Simulation summary

CoNiSi4 [C2/m]; PBE; V/N 13.1 A^3/atom
In2ScGa2AlN6 [Cm], +1% axial strain along [001] at fixed cross-section; LDA; electron effective mass 0.20 mₑ
WSSe, isolated sheet, under an in-plane biaxial strain of -2.4%; PBEsol; calculated bandgap 1.68 eV
lithium niobite [P6_3/mmc], under biaxial strain of +1% in the (0001) plane; GW (G₀W₀@PBE); calculated minimum direct band gap 2.335 eV
β-zirconium, at p = 1.5 GPa; rSCAN; average DOS within approximately ±0.2 eV of the Fermi level 1.701 states/eV per atom; average electron speed at the Fermi level 4.214 10⁵ m/s
Cd3Be3SSe5 [P3m1]; HSE06@PBE; calculated minimum direct band gap 1.774 eV
Ti2CAl [R-3m], at p = 2 GPa; LDA (VWN); average DOS within approximately ±0.2 eV of the Fermi level 0.381 states/eV per atom; average electron speed at the Fermi level 3.691 10⁵ m/s
YSc2InN4 [I-4m2]; LDA (remark: doubtful: it includes the strain energy of another functional's geometry); formation energy from the elements -1.68 eV per atom
α-AuTi3 [Pm-3m]; PBEsol; compression modulus 148 GPa
hexagonal gallium(II) sulfide, (0001) biaxial strain, ε_∥ = +3%, ε_⊥ = 0; PBEsol+D3(BJ) (remark: without LO-TO splitting); ω_max(Γ) 356 cm-1 [experimental value: unstrained GaS (layered hexagonal, P63/mmc): highest zone-centre phonon 359 cm⁻¹ (Raman spectroscopy)]
Pb2HgSn2Te5 [P4mm]; r2SCAN; average DOS within approximately ±0.2 eV of the Fermi level 0.266 states/eV per atom
R8 Si [R-3]; SCC-DFTB (tight binding); longitudinal wave velocity of the polycrystalline aggregate 8.435 km/s; polycrystalline shear wave velocity 4.910 km/s; Debye temperature from elastic wave velocities 617.0 K [experimental value: Si (3-layer polytype, Fd-3m): Debye temperature 625 K (calorimetric, fitted where Cm = half of 3R); Si (Fd-3m): longitudinal speed of sound 8.43 km/s (approximate, anisotropic), transverse speed of sound 5.84 km/s (approximate, anisotropic)]
vanadium monoselenide [Cmcm]; PBEsol; magnetization M 0.00 μB/atom
Zn4SSe2Te [Pmm2], +2% axial strain along [100] at fixed cross-section; PBEsol; hole effective mass m_h* harmonically averaged over directions 0.228 mₑ; energy relative to the unstrained structure 2.664 meV atom⁻¹; uniaxial tensile stress (negative in compression) 2.151 GPa
Sr3TiRuO7 [I4mm], (110) biaxial strain, ε_∥ = -4.5%, ε_⊥ = 0; PBEsol; calculated bandgap 0.00 eV
ZrO2 [P42/nmc], -3.6% biaxial strain in the (001) plane, other dimensions held; PBE; average distance from each atom to its closest neighbor 2.040 Å; minimum distance from Zr to its nearest neighbors 2.040 Å; distance from Zr to its farthest first-shell neighbor 2.040 Å